Computed values

Q: What does HSE06 hybrid DFT give for Ta2WMo (Fm-3m)?
A: The lowest zone-center optical phonon frequency (negative if imaginary) is 172.7 cm^-1.

Q: What does r2SCAN meta-GGA give for Be4Te3Se (Amm2) (+1% biaxial strain in the (010) plane)?
A: The computed bandgap energy is 2.19 eV.

Task: estimate the HSEsol result for Ti3MoNi2 (P4/mmm).
Answer: computed bandgap energy 0.00 eV

Q: What does DFT (PBEsol) give for Rb2K2Sr3CaSb4 (Fmm2)?
A: The enthalpy of formation is -0.77 eV per atom.

Q: What does DFT (PBEsol) give for In2ScAlO6 (R-3)?
A: The hole effective mass mh* harmonically averaged over directions is 2.090 m₀, the polycrystalline shear modulus in the Voigt-Reuss-Hill approximation is 87.89 GPa, the E_VRH is 221.9 GPa, the elastic stiffness c11 is 337.3 GPa and the elastic stiffness c12 is 134.0 GPa.

Q: What does DFT (PBEsol) give for Cu2SiO4 (I-42d)?
A: The enthalpy of formation is -1.38 eV per atom.

Task: estimate the r²SCAN+D4 result for Cd7S3SeTe3 (R3m).
Answer: computed lowest direct band-gap energy E_dir 0.336 eV

Q: What does SevenNet-0 (machine-learned potential) give for GaAlBAs3 (P3m1)?
A: The lowest zone-center optical phonon frequency (negative if imaginary) is 60.44 cm^-1.

Q: What does HISS give for Sb2SnSe5 (P1)?
A: The computed bandgap energy is 2.42 eV.

Q: What does PET-MAD-S 1.6 (machine-learned potential) give for NaAlTe2 (I4/mcm)?
A: The enthalpy of formation is -0.85 eV per atom.

Task: estimate the r2SCAN meta-GGA result for NaCuGa2O4 (P-6m2).
Answer: N(E) within ~0.2 eV of EF 0.161 states/eV per atom

Q: What does DFT (PBEsol) give for kotulskite (PdTe) (P63/mmc) (+2.4% biaxial strain in the (10-10) plane) (remark: without LO-TO splitting)?
A: The highest optical phonon frequency at Γ is 165 cm^-1.

Task: estimate the DFT (PBEsol) result for cubic CdS (F-43m) (-1% uniaxial strain along [110]).
Answer: V/N 24.8 A^3/atom
In the lab, unstrained CdS (F-43m) shows a volume of 24.81 Å³/atom (diffraction).

Task: estimate the r2SCAN meta-GGA result for Ti5NbC2N4 (Amm2).
Answer: V/N 10.8 A^3/atom

Task: estimate the DFT-LDA result for RbLiCl2 (P4/nmm) (+2.4% uniaxial strain along [001], other dimensions held).
Answer: computed lowest direct band-gap energy E_dir 4.703 eV

Q: What does DFT (PBEsol) give for MgLa2ZrO6 (C2/m)?
A: The bulk modulus B is 142 GPa.